Computed values

compound & space group & experiment & method & calculated VBM–CBM gap [eV] \\
\hline
AcCsO7Ta2 & P4/mmm & - & r2SCAN & 2.9 \\
La2N2V & C2/m & - & HSE06 & 0.0 \\
HfPd4Zn3 & Pmma & - & r2SCAN & 0.0 \\
RbCoPuCl6 & C2 & - & HSE06 & 3.4 \\
ordered AgBr1.5Cl0.5 & Pm & - & HSE06 & 0.6 \\
In2PoS4 & I4/m & - & HSE06 & 2.2 \\
Na7In3Se8 & P-1 & - & HSE06 & 2.1 \\
CuF5Rb & P4/mmm & - & HSE06 & 2.4 \\
C38H36 & P-1 & - & HSE06 & 1.7 \\
Cd3Ga2Cl8 & C2/m & - & HSE06 & 3.6 \\
Na2Cu2TiTe4 & C2/m & - & HSE06 & 0.0 \\
57R-silicon carbide & - & SiC (4H polytype, P63mc): band gap 3.26 eV & HSE06 & 2.7 \\
C16H14N4O3S & P-1 & - & HSE06 & 2.4 \\
CsF5Ru & C2/c & - & r2SCAN & 0.7 \\
C22H28N2O2S2 & C2 & - & r2SCAN+rVV10 & 3.2 \\
strontium pyrotantalate & Cmcm & band gap 4.5 eV & GW (G0W0 from r2SCAN) & 5.1 \\
CuGaTe3Ti & P2_1/m & - & HSE06 & 0.1 \\
Ag2LaO2PuSe2 & P4mm & - & HSE06 & 1.8 \\
CeN6Sr2Ta2 & I4/mmm & - & HSE06 & 1.6 \\
AgBa4Te3 & Pmmm & - & r2SCAN+rVV10 & 0.0 \\
La2Si2Sr & P4/mbm & - & HSE06 & 0.0 \\
Ag3KS2 & Fd-3m & - & HSE06 & 2.3 \\
AsLa4P2S & Imma & - & r2SCAN+rVV10 & 0.0 \\
K3SbS3 & P213 & - & HSE06 & 3.5 \\